{"formula": "AlCuNiTi", "sg": "F-43m", "case": "ε_biax = -0.5% in the (001) plane", "xc": "EAM (force field)", "remark": "without LO-TO splitting", "top zone-centre optical mode [cm⁻¹]": 254}
{"formula": "GaLi2Mg2O6Tl", "sg": "C2", "case": "+1.5% (001) biaxial strain, out-of-plane dimension fixed", "xc": "r²SCAN", "remark": "without LO-TO splitting", "top zone-centre optical mode [cm⁻¹]": 575}
{"formula": "O2Zr", "sg": "P42/nmc", "case": "+1.5% shear, axes [100] and [001]", "experiment": "unstrained O2Zr (tetragonal, P42/nmc): highest zone-centre phonon = 648 cm⁻¹ (powder, Raman spectroscopy)", "xc": "GGA-PBEsol", "remark": "without LO-TO splitting", "top zone-centre optical mode [cm⁻¹]": 642}
{"formula": "delafossite CuInO2", "case": "+3.6% shear, axes [0001] and [1-100]", "experiment": "unstrained CuInO2 (3-layer polytype, R-3m): highest zone-centre phonon = 678 cm⁻¹ (powder, Raman)", "xc": "LDA+U", "remark": "without LO-TO splitting", "top zone-centre optical mode [cm⁻¹]": 680}